Computed values

| Formula | Space group | Case | Functional | Remark | Result | measured |
|---|---|---|---|---|---|---|
| C4H4BrCuO4PS | P21/c | - | r2SCAN+rVV10 | - | max. atomic-sphere spin moment m<sub>s</sub> 0.70 Bohr magnetons; ΔE (lowest non-altermagnetic order minus lowest altermagnetic order) -0.5 meV per magnetic atom | - |
| GeVO<sub>4</sub> | Cmmm | - | r2SCAN+U | - | conduction-band effective mass 9.60 m₀ | - |
| Sr2CrSbO6 | I4/m | - | r2SCAN+U | - | ΔH<sub>f</sub> -2.6 eV atom⁻¹ | - |
| ScZrPd<sub>4</sub>Ga<sub>2</sub> | P-6m2 | - | r2SCAN | - | dip position in the reflection spectrum 620 nm; reflectance at the local minimum of the reflection spectrum 35 % | - |
| La<sub>2</sub>MgIr<sub>3</sub>Sb<sub>4</sub> | P-4m2 | Sb-121 Mossbauer data | r2SCAN | - | mean isomer shift δ with respect to InSb 2.02 mm/s | - |
| ordered Cs<sub>0.75</sub>K<sub>0.25</sub>I | Cmmm | - | r2SCAN+SOC | - | valence-band spin splitting 0.00 meV; valence-band spin-splitting strength α<sub>v</sub> 0.00 eV Å; spin splitting Δ<sub>CB</sub> 0.00 meV; spin-splitting coefficient α for conduction electrons 0.00 eV Å | - |
| Cr2AmF12 | P-1 | - | r2SCAN+U+rVV10 shifted to the HSE06 gap | - | RI (long-wavelength limit) 1.86; electronic part of the relative permittivity (ε<sub>el</sub>) 3.47; long-wavelength refractive-index anisotropy 0.335; refractive-index anisotropy at 589 nm 1.124; E<sub>onset</sub> (direct absorption, α = 1/μm) 1.90 eV; calculated absorption edge offset above E<sub>g</sub> 0.04 eV | - |
| CoPdIn<sub>2</sub> | P4/mmm | - | r2SCAN | - | Co 3d PDOS per atom integrated over occupied states 7.9; occupied Co 3d band center relative to the Fermi level -1.94 eV; Pd 4d PDOS per atom integrated over occupied states 9.4; occupied Pd 4d band center relative to the Fermi level -3.42 eV; In 5s PDOS per atom integrated over occupied states 1.0; occupied In 5s band center relative to the Fermi level -6.78 eV | - |
| Ti<sub>2</sub>MnPt | P4/mmm | - | r2SCAN | metallic, and in good metals electrons carry most of the heat | electron thermal conductivity k<sub>e</sub> at 300 K (WF law) 28 W m-1 K-1; K/μ 2.70; longitudinal wave velocity 5.50 km s⁻¹; transverse wave speed c<sub>T</sub> 2.74 km s⁻¹; average sound velocity 3.07 km s⁻¹; Debye temp. 377 K; κ<sub>min</sub> 1.0 W m-1 K-1 | - |
| VCoNiGa | I-4m2 | - | r2SCAN | - | small-sphere absorption in water over the 400–700 nm range 7.9 μm²/μm³; small-sphere absorption in water over the 700–1350 nm range 2.9 μm²/μm³ | - |
| Ba2Sr3Al5Sn | P-6m2 | - | r2SCAN | - | small-sphere absorption in water over the 400–700 nm range 17 μm²/μm³; small-sphere absorption in water over the 700–1350 nm range 5.3 μm²/μm³ | - |
| Ba2TbAg5S6 | C2/m | - | HSE06 | 4f levels left out | calculated lowest direct bandgap 2.41 eV | - |
| C<sub>18</sub>H<sub>14</sub>Cl<sub>2</sub>PdSe<sub>2</sub> | P-1 | - | r2SCAN+rVV10 | - | average volume per atom 11 Å³/atom | - |
| CaMgAu4 | P6/mmm | - | r2SCAN | - | visible light transmission (VLT) through a 10 nm film 41 %; hyperbolic bandwidth 0.00 eV; average interband contribution to Im(ε) in the 800–2500 nm range 10 | - |
| Hf<sub>2</sub>ZrNiPt<sub>2</sub>Al<sub>3</sub> | Amm2 | - | r2SCAN | - | density of states at the Fermi energy 0.21 per eV per atom | - |
| vanadium oxytrifluoride | P2<sub>1</sub>/c | - | r2SCAN+rVV10 | - | average volume per atom 13 Å³/atom | volume = 13.02 Å³/atom (183 K, diffraction) |
| LiMg<sub>4</sub>V<sub>3</sub>O<sub>12</sub> | I-42d | - | r2SCAN | - | energy above the hull (EAH) 5 meV/atom; cohesive energy per atom 5.62 eV atom⁻¹; D<sub>calc</sub> 3.37 g cm⁻³ | - |
| C<sub>8</sub>H<sub>18</sub>Cl<sub>2</sub>Cu<sub>2</sub>S<sub>2</sub> | P2<sub>1</sub>/c | - | HSE06 | - | calculated lowest direct bandgap 4.77 eV; calculated band gap in the presence of spin-orbit coupling 4.72 eV | - |
| SnV4Se8 | C2/m | - | r2SCAN | - | Sn 5s partial density of states at the Fermi level per eV per Sn atom 0.28; Sn 5p partial density of states at the Fermi level per eV per Sn atom 0.037; V 3d partial density of states at the Fermi level per eV per V atom 0.29; Se 4p partial density of states at the Fermi level per eV per Se atom 0.12 | - |
| Y<sub>8</sub>GeBi<sub>3</sub>Te<sub>4</sub> | R-3m | - | r2SCAN+rVV10 | - | worst-axis ρ<sub>0λ</sub> 23.5 ×10⁻¹⁶ Ω m² | - |
| Nb12PtSn3 | Pmmm | - | r2SCAN | - | ΔH<sub>f</sub> -0.3 eV atom⁻¹ | - |
| Sc4MgGa3 | R-3m | - | r2SCAN | - | unscreened intraband plasma energy 3.22 eV; minimum unscreened ħω_p over polarizations 2.97 eV; lowest plasmon frequency 13.95 eV; solar energy absorption of an opaque layer 45 %; visible light transmission (VLT) through a 10 nm film 18 %; hyperbolic bandwidth 0.00 eV | - |
| MgZr<sub>2</sub>Ga<sub>2</sub> | P4/mbm | - | r2SCAN | - | compression modulus 105 GPa | - |
| MnCo<sub>2</sub> | Fd-3m | - | r2SCAN+SOC | - | manganese orbital moment m<sub>orb</sub> for S ∥ a 0.007 Bohr magnetons; cobalt orbital moment m<sub>orb</sub> for S ∥ a 0.077 Bohr magnetons | - |
| Pr7SiBr12 | R-3 | - | r2SCAN+rVV10 | - | density of states at the Fermi energy 0.40 per eV per atom | - |
| BaPt<sub>4</sub>In<sub>6</sub> | I-42m | - | r2SCAN | - | calculated band gap in the presence of spin-orbit coupling 0.00 eV | - |
| ordered SrGe<sub>0.25</sub>Si<sub>0.75</sub> | Pmm2 | - | r2SCAN | - | principal EFG component V<sub>zz</sub> at the Ge site -10.5 ×10²¹ V/m²; EFG asymmetry parameter η at the Ge site 0.73; size of the Ge NMR quadrupolar coupling C<sub>Q</sub> 49.7 MHz; highest Ge NQR frequency 7.92 MHz | - |
| monoclinic Tl₃Ba₂UTe₆ | C2/m | - | r2SCAN+rVV10 | - | ΔH<sub>f</sub> -1.1 eV atom⁻¹ | - |
| LiSr<sub>3</sub>TcO<sub>6</sub> | R-3c | - | r2SCAN | - | Tc 4d PDOS per atom integrated over occupied states 4.6; centre of gravity of the occupied Tc 4d states with respect to the top of the valence band -4.44 eV; O 2p PDOS per atom integrated over occupied states 5.1; centre of gravity of the occupied O 2p states with respect to the top of the valence band -3.25 eV | - |
| ordered Cs<sub>1.5</sub>K<sub>0.5</sub>ZnSn | Pm | - | r2SCAN | - | energy above the hull (EAH) 9 meV/atom; cohesive energy per atom 1.79 eV atom⁻¹; D<sub>calc</sub> 3.99 g cm⁻³; E<sub>form</sub> (SOC) -0.250 eV atom⁻¹ | - |
| CsNaHgSe | P4/nmm | - | r2SCAN+rVV10 | - | average Bader volume of Cs 37.3 Å3; average Bader volume of Na 9.9 Å3; average Bader volume of Hg 39.0 Å3; average Bader volume of Se 48.3 Å3 | - |
| BiIrTe | P2<sub>1</sub>/c | - | r2SCAN+rVV10 | - | average volume per atom 24 Å³/atom | - |